DFT results

[r2SCAN meta-GGA] Ir7CdV8 [I4mm], middle pair: D(E) averaged from about 0.4 eV below to about 0.4 eV above EF = 0.893 states/eV per atom
[r2SCAN meta-GGA] ReMo3S6Se2 [Pmm2]: D(E) averaged from about 0.4 eV below to about 0.4 eV above EF = 0.264 states/eV per atom
[r2SCAN meta-GGA] ZrTiPd [P4/nmm]: D(E) averaged from about 0.4 eV below to about 0.4 eV above EF = 0.769 states/eV per atom
[HSE06 hybrid DFT] CuNiZr4 [I422], neutral vacancy on the Ni sublattice, 24-atom cell: D(E) averaged from about 0.4 eV below to about 0.4 eV above EF = 0.885 states/eV per atom
[r2SCAN+rVV10] Au14MnGe [Amm2], neutral Mn interstitial, 32-atom cell: D(E) averaged from about 0.4 eV below to about 0.4 eV above EF = 0.315 states/eV per atom, degree of spin polarisation around EF = -4.99 %, net magnetic moment of the simulation cell (spin only) = 12.85 Bohr magnetons, largest local spin magnetic moment μ_spin = 4.296 Bohr magnetons
[r2SCAN+SOC] Au2Ag [Pnma], neutral Au vacancy (site 2 of 2), 24-atom cell: D(E) averaged from about 0.4 eV below to about 0.4 eV above EF = 0.263 states/eV per atom
[PBEsol+SOC] alpha-Pd3Nb: D(E) averaged from about 0.4 eV below to about 0.4 eV above EF = 0.516 states/eV per atom
[HSE06 hybrid DFT] La8Ge5Sn [I-4], Si substituting for Ge (site 1 of 2), 1 in 10: D(E) averaged from about 0.4 eV below to about 0.4 eV above EF = 0.316 states/eV per atom
[HSE06 hybrid DFT] Ga4Zn3Ca2Si [C222], substitutional Hg on the Ga site (site 2 of 3), 1 in 12: D(E) averaged from about 0.4 eV below to about 0.4 eV above EF = 0.218 states/eV per atom
[DFT (PBEsol)] Mn3Ge [P63/mmc]: D(E) averaged from about 0.4 eV below to about 0.4 eV above EF = 1.229 states/eV per atom, degree of spin polarisation around EF = 39.83 %, largest local spin magnetic moment μ_spin = 1.465 Bohr magnetons [experiment: ordered moment = 2.5 μB (for Mn, roughly, at 100 K, by neutron diffraction, on a powder)]
[r2SCAN meta-GGA] Fe2MnTi3 [P4/mmm]: D(E) averaged from about 0.4 eV below to about 0.4 eV above EF = 0.457 states/eV per atom, degree of spin polarisation around EF = -49.65 %, largest local spin magnetic moment μ_spin = 1.475 Bohr magnetons
[DFT (PBEsol)] MgAu6 [P4/mmm], Li substituting for Au (8-fold site), 1 in 24: D(E) averaged from about 0.4 eV below to about 0.4 eV above EF = 0.275 states/eV per atom
[DFT (PBEsol)] GaPd2Mg [P63/mmc]: D(E) averaged from about 0.4 eV below to about 0.4 eV above EF = 0.396 states/eV per atom
[WC] Zr5S8 [C2/m], neutral vacancy on the Zr sublattice (site 1 of 3), 26-atom cell: D(E) averaged from about 0.4 eV below to about 0.4 eV above EF = 0.374 states/eV per atom
[HSE06 hybrid DFT] Cu2Sc2Si3 [P21/m], neutral vacancy on the Si sublattice (6-fold site), 28-atom cell: D(E) averaged from about 0.4 eV below to about 0.4 eV above EF = 0.259 states/eV per atom
[DFT-LDA] In4PdSr [Cmcm]: D(E) averaged from about 0.4 eV below to about 0.4 eV above EF = 0.368 states/eV per atom